DFT results

Formula & Symmetry & Case & Functional & Remark & Theoretical bandgap energy [eV] & experimental value \\
\hline
ScOF & Pmmn, no. 59 & - & HSE06+D3 & - & 6.5 & - \\
C$_4$O$_2$S$_4$ & P2$_1$/c, no. 14 & - & B3LYP & - & 4.0 & - \\
TiRuAl$_2$ & F-43m, no. 216 & ε$_{biax}$ = +2.25% in the (111) plane, all other strains zero & MVS & - & 0.8 & - \\
CdSiSbAs & I2$_1$2$_1$2$_1$, no. 24 & - & WC & doubtful: the gap is so narrow that the bands may be crossed or inverted & 0.0 & - \\
C$_6$H$_{16}$CoN$_{10}$O$_8$ & P-1, no. 2 & - & PBEsol+DMFT & - & 3.3 & - \\
Cs$_2$SiF$_6$ & Fm-3m, no. 225 & in the Cs$_2$GeF$_6$ lattice & hybrid DFT (HSE06) & - & 9.2 & - \\
NiIn2AlO6 & R3 & - & PBEsol+SOC & - & 0.0 & - \\
Ca3WO6 & P21/c & at 3 GPa & GLLB-SC & - & 5.6 & Ca3WO6 (P21/c) at ambient pressure: band gap = 3.6 eV (powder, diffuse reflectance) \\